SrCuH2F8 (space group P-1) was studied in DFT-r2SCAN, where its ΔH_f equals -2.17 eV per atom.
Measurements on ZrIn2 (I41/amd) find a formation enthalpy of -114.6 kJ/mol (298 K, drop solution calorimetry in liquid aluminium). ZrIn2 (space group I4_1/amd) was studied in DFT-r2SCAN, where its ΔH_f equals -0.40 eV per atom.
Within r²SCAN+rVV10, BaPdTe (space group I4_1md) is found to have a ΔH_f of -1.35 eV per atom.
Within r²SCAN+rVV10, ZrNb2Te6 (space group C2/m) is found to have a ΔH_f of -0.66 eV per atom.